At the HSE06 level, YCu2ScTe4 [P2/m] shows a formation energy of -1.05 eV/atom.

At the the study of adsorption in HSE06+D4 (starting from r2SCAN's structures) level, Ga<sub>4</sub>GeSb<sub>2</sub>Te(102) [I-42m] (remark: at this coverage) shows an adsorption energy of H by HSE06+D4 of 0.10 eV.

According to r²SCAN, Bi14O20(SO4) [Cm] has a net magnetic moment of 0.00 μB/atom.

According to r2SCAN+U, V<sub>4</sub>SrO<sub>10</sub>(001) [P-1] has an adsorption energy of H on an anion of -0.65 eV.

According to r²SCAN, pyrite-type MgSe<sub>2</sub>(100) (remark: on (100), next to Se) has a barrier to splitting adsorbed H2 in r2SCAN of 1.39 eV, a barrier to splitting gaseous H2 in r2SCAN of 1.298 eV, an energy of H2's fragments side by side in r2SCAN of 1.08 eV and a transition-state energy for splitting H2 in r2SCAN of 1.30 eV.

At the r²SCAN level, GaIn<sub>2</sub>N<sub>3</sub> [Cmc2<sub>1</sub>] shows a shear modulus of 72 GPa and a Young's modulus of 187 GPa.

At the r2SCAN+rVV10 level, the (0001) surface of Bi4GeTe7 [P-3m1] shows a semilocal electron affinity of 4.32 eV and a semilocal ionisation energy of 5.16 eV.

At the r²SCAN level, Sn<sub>15</sub>Be<sub>16</sub>TcAs<sub>32</sub>(101) [P-4] shows a surface energy of 0.85 J/m2.

According to r²SCAN, the (111) surface of ZrMn4Al8 [I4/mmm] has a surface energy of 1.71 J/m2.

At the optB86b-vdW level, moncheite (PtTe<sub>2</sub>) shows a density of 9.96 g/cm³, an energy above competing phases of -72 meV/atom and a states at Fermi level of 0.46 per eV per atom. In the lab, PtTe2 (P-3m1) shows a density of 10.16 g/cm³ (moncheite).

At the r²SCAN level, D011 Al<sub>3</sub>Ni shows a formation energy of -0.41 eV/atom. Experimentally, it has a formation enthalpy of -150.7 kJ/mol (ε).

At the HSEsol level, CuCsSe [Pmma] shows a net magnetic moment of 0.00 μB/atom.

At the r²SCAN level, L12 TiCo3 [Pm-3m] shows a formation energy of -0.16 eV/atom.

According to r²SCAN, the (010) surface of LaRuSn2 [Cmcm] has a work function of 2.91 eV.

According to r2SCAN+rVV10, CrInCl<sub>6</sub> [C2] has a formation energy of -1.52 eV/atom.

At the r²SCAN level, Mn(NO3)2 [Pa-3] shows a density of 2.65 g/cm³, an energy above competing phases of 101 meV/atom and a cohesive energy of 4.00 eV/atom. Experiment gives Mn(NO3)2 (orthorhombic) a density of 2.2 g/cm³ (298 K).

At the r2SCAN+rVV10 level, IrSbTe [P2<sub>1</sub>3] shows a surface energy of the lowest termination of (001) of 0.961 J/m².

According to r²SCAN, HfRh3 [Pm-3m] has a volume of 15.0 Å³/atom. In the lab, HfRh3 (Pm-3m) shows a volume of 14.96 Å³/atom (diffraction).

At the r²SCAN level, KMg5Sn2 [R-3m] shows a density of 3.00 g/cm³, an energy above competing phases of 56 meV/atom, a cohesive energy of 2.14 eV/atom and a states at Fermi level of 0.35 per eV per atom.

At the r²SCAN level, Sn<sub>2</sub>PdCa(130) [Cmcm] shows a work function of 3.71 eV.

According to r²SCAN, a neutral O vacancy in YVO4 [I41/amd] has a change of the net moment by a vacancy of 0.00 μB.

According to r2SCAN+rVV10, NbMnSe<sub>5</sub> [P2<sub>1</sub>/m] has a volume of 22.0 Å³/atom.

At the r²SCAN level, the (11-20) surface of Mg3Ag4Ga [R-3m] shows a surface energy of 0.87 J/m2.

At the r²SCAN level, HoFe2Ge2 (103) [I4/mmm, no. 139] (remark: on (103), with the saddle 0.14 eV below the gas) shows a barrier to splitting gaseous H2O in r2SCAN of 0.00 eV.

According to r²SCAN, Ba3In2O6 [I4/mmm] has a density of 6.41 g/cm³, an energy above competing phases of -16 meV/atom and a cohesive energy of 4.95 eV/atom.

According to the study of a defect (r2SCAN, against HSE06's band edges), a substitutional Ge impurity at the Sb site (GeSb) in Zn<sub>2</sub>Si<sub>2</sub>SbAs<sub>3</sub> [C2] has a defect's formation energy in mid-gap, under the growth that favours it of 0.14 eV.

According to r²SCAN, LiCuIn2Se4 [I-4] has a shear modulus of 19 GPa and a Young's modulus of 50 GPa.

At the r²SCAN level, TlZr<sub>2</sub>N(10-11) [P6<sub>3</sub>/mmc] shows a surface energy of 1.46 J/m2.

At the HSE06+D3 level, AlCuTeS [Cc] shows a net magnetic moment of 0.00 μB/atom.

According to DD-r2SCANH with spin-orbit coupling, ZnKAs [P6<sub>3</sub>/mmc] has a calculated band gap of 1.29 eV.

According to BEEF-vdW, on RPBE's structures, the (010) surface of Fe2Pd6Cu [Fmmm] has an adsorption energy of OH by BEEF-vdW of 0.49 eV.

At the r²SCAN level, pyrochlore Ru<sub>2</sub>Y<sub>2</sub>O<sub>7</sub> shows a density of 6.25 g/cm³, an energy above competing phases of -19 meV/atom and a cohesive energy of 6.16 eV/atom.